Simulation summary

1. AlInPAs (Pm, no. 6), (010) surface, slab thickness = 6.1 Å: PBE valence band maximum below the vacuum level 5.17 eV
2. hexagonal yttrium oxide sulfide, (11-20) surface, slab thickness = 3.8 Å: HSE06@PBE valence band maximum below the vacuum level 5.83 eV
3. Mg2CdZnO4 (P3m1), (11-20) surface, 4.9 Å film: r2SCAN+D4 valence band maximum below the vacuum level 5.77 eV
4. alpha-lithium metaaluminate (R-3m, no. 166), (11-20) surface, slab thickness = 8.4 Å: PBE valence band maximum below the vacuum level 5.93 eV
5. thorium(IV) silicate (I41/amd, no. 141), (110) surface, slab thickness = 12.6 Å: r2SCAN+D3(BJ)-ATM valence band maximum below the vacuum level 7.29 eV
6. AlBNP (Cm, no. 8), (010) surface, slab thickness = 6.1 Å: PBE+D3(BJ) valence band maximum below the vacuum level 4.95 eV
7. ordered Mg0.5Cd0.5Te (R3m, no. 160), (11-20) surface, slab thickness = 13.9 Å: PBE+D3 valence band maximum below the vacuum level 5.55 eV
8. Bi5SbTe8Se, sheet: PBEsol (remark: doubtful) valence band maximum below the vacuum level 5.34 eV
9. ordered In0.5Ga0.5O, sheet: PBEsol (remark: doubtful) valence band maximum below the vacuum level 7.58 eV
10. rubidium germanium trichloride (P21/m, no. 11), (100) surface, slab thickness = 5.5 Å: HSE06@PBE valence band maximum below the vacuum level 7.01 eV
11. boron nitride (F-43m, no. 216), (110) surface, slab thickness = 19.1 Å: LDA valence band maximum below the vacuum level 7.01 eV
12. zinc-blende Si0.5Ge0.5, (110) surface, H-capped slab of thickness 4.0 Å: PBE valence band maximum below the vacuum level 5.04 eV
13. ScIn3Te4, (100) film, about 8 Å thick: PW91 valence band maximum below the vacuum level 5.05 eV
14. Ge2Si (I-4m2, no. 119), (100) surface, H-capped slab of thickness 8.0 Å: HSE03 valence band maximum below the vacuum level 4.85 eV
15. CdMgSSe (P3m1, no. 156), (11-20) surface, slab thickness = 4.2 Å: PBEsol valence band maximum below the vacuum level 6.36 eV
16. beta-Ga2O3 (C2/m), (001) surface, 11.4 Å film: LDA valence band maximum below the vacuum level 7.14 eV
17. ordered Sc0.6In0.4N (Immm, no. 71), (010) surface, slab thickness = 4.6 Å: PBEsol valence band maximum below the vacuum level 4.00 eV
18. HfNiSi (hafnium nickel silicide), (110) film, thickness t ≈ 10 Å (ordered-cell indices), V substitution at the outermost Hf sites: RPBE valence band maximum below the vacuum level 4.47 eV
19. 2H-stannic sulfide, sheet, 4 layers thick: PBE+D3(BJ) valence band maximum below the vacuum level 6.63 eV; vs measured: SnS2 (P-3m1): ionisation energy = 6.44 eV (single crystal, 300 K, slight surface contamination, possible band bending, XPS)
20. rutile TiO2 (P42/mnm), (100) surface, 6.9 Å film: HSEsol valence band maximum below the vacuum level 8.95 eV; vs measured: TiO2 (P42/mnm): ionisation energy = 8 eV ((110) face)
21. MoW2S4Se2 (Cm, no. 8), sheet, layer count 1: r2SCAN+D3(BJ) valence band maximum below the vacuum level 5.75 eV
22. HfO2 (P42/nmc), (100) surface, 7.1 Å film: PBE valence band maximum below the vacuum level 5.74 eV
23. sinoite (disilicon dinitride oxide), (110) surface, slab thickness = 9.4 Å: r2SCAN valence band maximum below the vacuum level 6.96 eV
24. AuAsP2Se7 (C2, no. 5), sheet, 2 layers thick: PBE+D3(BJ) (remark: doubtful) valence band maximum below the vacuum level 4.39 eV